DFT results

* β′-TiCu₄: PET-OMAD-S (machine-learned potential) formation energy -0.1 eV atom⁻¹ [expt.: TiCu4 (Pnma): formation enthalpy -27.65 kJ/mol (calorimetry)]
* Ti₅Co₆Cu (Immm): PET-OMat-S (machine-learned potential) volume per atom 13 Å³/atom
* TaNbN₂ (P-3m1), O incorporated on the N sublattice (next to 6 Ta), doped with 16.7% oxygen: LDA average DOS within approximately ±0.4 eV of the Fermi level 0.329 states/eV per atom
* IrPtSi (F-43m), As incorporated on the Si sublattice, 1 in every 8 substituted: r2SCAN+SOC substitution energy E_sub 1.7 eV
* Pt7Cu (Fm-3m), Sn substituting for Cu, 1 in 4: WC (remark: doubtful) average DOS within approximately ±0.4 eV of the Fermi level 1.097 states/eV per atom
* SnO₂ (tin dioxide) (P-3m1): rev-vdW-DF2 volume per atom 14 Å³/atom [expt.: SnO2 (P42/mnm): volume 11.91 Å³/atom (diffraction)]
* Ir₃Rh, (111)-oriented film, around 9 Å in thickness: rev-vdW-DF2 electron work function 5.8 eV
* PdNi, (001) film, about 9 Å thick ({311} on the underlying cubic axes), with Co for the outermost Pd: PBEsol average DOS within approximately ±0.2 eV of the Fermi level 1.544 states/eV per atom, degree of spin polarisation around EF -78.01 %, maximum atom-resolved spin moment 1.929 Bohr magnetons
* Ba₂SiS₄ (barium thiosilicate) (Ama2): TASK harmonic mean of the directional hole effective masses 1.431 m₀
* Al₄PAs₃ (P3m1): r²SCAN cell parameter a 3.971 Å, unit cell dimension c 13.05 Å
* AuCu₅Sn₄ (P1), neutral Sn monovacancy (site 2 of 4), 30-atom simulation cell, with respect to the elemental phases: r2SCAN+SOC (remark: doubtful: it includes the strain energy of another functional's geometry) formation energy -0.3 eV
* (100) TiTaNb surface (I4mm), 6.5 Å thick: r²SCAN (remark: doubtful: the cells may differ in a second way, such as a distortion that only some of them made, so their differences needn't come from the stated change) average DOS within approximately ±0.2 eV of the Fermi level 1.132 states/eV per atom